{"compound": "L12 Pd3Ti", "system": "+1.5% biaxial strain parallel to (111), zero out-of-plane strain", "method": "r2SCAN+rVV10", "remark": "doubtful: the average over energy may be far from the value at the Fermi level itself, and can even change the other way", "density of states within about 0.2 eV of the Fermi energy [states/eV per atom]": 0.526}
{"compound": "Zr2TaNbGe2", "space_group": "Immm", "system": "-1.5% biaxial strain in the (001) plane", "method": "DFT-HSE06", "lowest zone-center optical phonon frequency (negative if imaginary) [1/cm]": 125.3}
{"compound": "ZrWS3Se", "space_group": "P3m1", "method": "SCAN+rVV10", "density of states within about 0.2 eV of the Fermi energy [states/eV per atom]": 0.268}
{"compound": "Sr2SSe", "space_group": "R-3m", "method": "DFT-HSE06", "calculated minimum direct band gap [eV]": 3.690}
{"compound": "MnNa3H6", "space_group": "R-3", "system": "(11-20) in-plane biaxial strain of -3.6%", "method": "AM05", "magnetic moment per atom [Bohr magnetons per atom]": 0.20}
{"compound": "Mg3Te2S", "space_group": "Cc", "method": "DFT-PBEsol", "remark": "doubtful", "hole eff. mass (directional harmonic avg.) [m₀]": 0.622}
{"compound": "SnHg2GeAs4", "space_group": "I-4", "method": "LAK", "calculated energy gap [eV]": 0.00}
{"compound": "K3H2Cl", "space_group": "P-3m1", "method": "DFT-r2SCAN", "calculated minimum direct band gap [eV]": 4.301}
{"compound": "Sn8Si7C", "space_group": "R3m", "method": "optPBE-vdW", "remark": "doubtful: it includes the strain energy of another functional's geometry", "ΔEf [eV per atom]": 0.33}
{"compound": "AlFeB2O6", "space_group": "R-3", "method": "PBEsol+U", "remark": "not the ground state", "magnetic moment per atom [Bohr magnetons per atom]": 0.50}
{"compound": "PdRuSc2", "space_group": "P4/mmm", "method": "DFT-PBEsol", "room-temperature resistivity [micro-ohm cm]": 5.8}
{"compound": "Cu3N", "space_group": "Pm-3m", "system": "+0.75% biaxial strain in the (001) plane", "method": "PET-OMat-S (machine-learned potential)", "ΔE vs. the undeformed cell [meV per atom]": 1.308, "mean in-plane stress σ∥ (positive = tensile) [GPa]": 2.017}
{"compound": "BeZn3Te4", "space_group": "P-43m", "method": "TASK", "calculated energy gap [eV]": 2.97}
{"compound": "CdSiP2", "space_group": "I-42d", "system": "+1.5% uniaxial strain along [100]", "experiment": "unstrained CdSiP2 (chalcopyrite, I-42d): smallest direct gap = 2.71 eV (90 K, thermoreflectance)", "method": "DFT (LDA)", "calculated minimum direct band gap [eV]": 1.141}
{"compound": "ZrV3C4", "space_group": "Pm-3m", "method": "PET-OMAD-S (machine-learned potential)", "K0 [GPa]": 273}
{"compound": "Ti2TaC3", "space_group": "P4/nmm", "method": "DFT-r2SCAN", "ρab (phonon-limited, 300 K) [micro-ohm cm]": 20.98, "phonon-limited resistivity along the c axis at room temperature [micro-ohm cm]": 34.32, "electron-phonon coupling parameter": 0.539, "mean free path of electrons at room temperature [nm]": 6.107}
{"compound": "Nb2AgB6", "space_group": "P6/mmm", "method": "DFT-r2SCAN", "ΔEf [eV per atom]": -0.23}
{"compound": "SrMg2H6", "space_group": "P-31m", "system": "-0.75% biaxial strain in the (11-20) plane", "method": "PET-MAD-S 1.6 (machine-learned potential)", "lowest zone-center optical phonon frequency (negative if imaginary) [1/cm]": 80.56}
{"compound": "B1 TiC", "experiment": "volume = 10.13 Å³/atom (diffraction)", "method": "GFN1-xTB (tight binding)", "V/N [Å³/atom]": 9.8}
{"compound": "Pd3Sr2Ge", "space_group": "R-3m", "method": "DFT-HSE06", "ΔEf [eV per atom]": -0.78}
{"compound": "AlGa2As3", "space_group": "C2221", "method": "DFT-PBEsol", "ΔEf [eV per atom]": -0.35}
{"compound": "zinc blende ZnTe", "system": "+3% shear, axes [110] and [001]", "experiment": "unstrained ZnTe (zincblende, F-43m): band gap = 2.28 eV (300 K)", "method": "GW (G₀W₀@PBEsol)", "calculated energy gap [eV]": 2.03}
{"compound": "full-Heusler SnPd2Ti", "method": "DFT-HSE06", "remark": "without LO-TO splitting", "maximum zone-center phonon frequency (no LO-TO splitting) [1/cm]": 189}
{"compound": "GaAu6Sr4Si", "space_group": "Fmm2", "method": "HSE12s+SOC", "remark": "doubtful: the cell and its end members may not have kept one structure", "ΔE_mix vs. Pmm2 Sr2Au3Ga and Pmm2 Sr2Au3Si [meV per atom]": -5.027}
{"compound": "FeInCaF6", "space_group": "P3m1", "method": "SevenNet-0 (machine-learned potential)", "remark": "without LO-TO splitting", "maximum zone-center phonon frequency (no LO-TO splitting) [1/cm]": 464}
{"compound": "NiRh2CoLa2", "space_group": "C2/m", "system": "uniaxial strain ε = +0.8% along [010]", "method": "DFT-r2SCAN", "density of states within about 0.2 eV of the Fermi energy [states/eV per atom]": 0.712, "ΔE vs. the undeformed cell [meV per atom]": 0.328, "axial stress under uniaxial loading (tensile positive) [GPa]": 0.828}
{"compound": "Rb2PdF3I", "space_group": "Amm2", "method": "PET-MAD-S 1.6+D3(BJ) (machine-learned potential)", "lowest zone-center optical phonon frequency (negative if imaginary) [1/cm]": 44.47}
{"compound": "CSi11", "space_group": "Pmm2", "method": "DFT-r2SCAN", "remark": "without LO-TO splitting", "maximum zone-center phonon frequency (no LO-TO splitting) [1/cm]": 714}
{"compound": "Mg4Ca2SSe5", "space_group": "P-1", "method": "DFT-HSE06", "remark": "doubtful: it includes the strain energy of another functional's geometry", "ΔE_mix vs. C2/m Mg6SSe5 and C2/m Ca6SSe5 [meV per atom]": 29.25}
{"compound": "AgYNa2I5Br", "space_group": "P1", "method": "DFT-r2SCAN", "lowest zone-center optical phonon frequency (negative if imaginary) [1/cm]": 22.58}
{"compound": "AsBi3P2", "space_group": "Cm", "method": "r2SCAN+D3(BJ)-ATM", "V/N [Å³/atom]": 28.3}
{"compound": "Cu2TlCsBr3Cl", "space_group": "P1", "method": "r2SCAN+SOC", "ΔEf [eV per atom]": -1.01}